First-principles data

Calculations on SrMgS<sub>2</sub>O<sub>8</sub> in No. 148 with HISS yield a theoretical smallest direct gap of 9.489 eV, a modulus of rigidity (Hill average) of 38.18 GPa, an aggregate Young's modulus Y (VRH) of 94.10 GPa, a stiffness matrix element C11 of 127.7 GPa, a stiffness matrix element C12 of 37.40 GPa and a stiffness matrix element C13 of 35.44 GPa.

Calculations on hafnium boride (Hf<sub>3</sub>B<sub>4</sub>) in No. 71 with HSE06 hybrid DFT yield a theoretical band-gap energy of 0.00 eV.

Calculations on BaSr<sub>5</sub>SO<sub>3</sub>Te<sub>2</sub> in No. 8 with DFT (PBEsol) (remark: doubtful) yield a low-frequency dielectric constant of 21.2.

Calculations on intermetallic ZnGa<sub>2</sub> in No. 225 with HSE06 hybrid DFT yield a ΔH<sub>f</sub> of 0.05 eV/atom.

With DFT (PBEsol), we obtain for yttrium palladium zinc silicide (YPdZnSi<sub>2</sub>) in No. 119 a V/N of 16.4 Å³/atom.

With DFT (PBEsol), we obtain for Sc3N2 in C2/m a theoretical band-gap energy of 0.00 eV.

Calculations on gallium aluminum nitride (GaAl<sub>2</sub>N<sub>3</sub>) in No. 186 (+1% biaxial strain in the (0001) plane, other dimensions held) with HSE03 yield a theoretical band-gap energy of 4.22 eV. Experiment gives GaAl2N3 (alloy, P63mc) a band gap of 4.87 eV (film, optical transmittance and reflectance).

Calculations on sodium lithium arsenide (NaLi<sub>2</sub>As) in No. 225 with mBEEF yield a V/N of 15.9 Å³/atom.